At the PBE0@PBE level, β-GaS (space group P63/mmc) (on the lattice of GaSe) shows a calculated smallest direct gap of 2.308 eV. As measured, unstrained GaS (P63/mmc) has a smallest direct gap of 2.92 eV (modulated reflectance at room temperature).

At the DFT-LDA level, orthorhombic PbTaNb₂O₆ (space group Amm2) shows a volume of 12.4 Å³/atom.

According to DFT (PBEsol), orthorhombic ordered Cd₀.₈Hg₀.₂Se₀.₄Te₀.₆ (space group Imm2) (-0.5% biaxial strain in the (100) plane) (remark: doubtful: the gap is so narrow that the bands may be crossed or inverted) has a calculated band gap of 0.10 eV.

At the r2SCAN meta-GGA level, rhombohedral ordered Ti₀.₅Zr₀.₅S₂ (space group R3̄m) (at 10 GPa) shows a volume of 16.6 Å³/atom.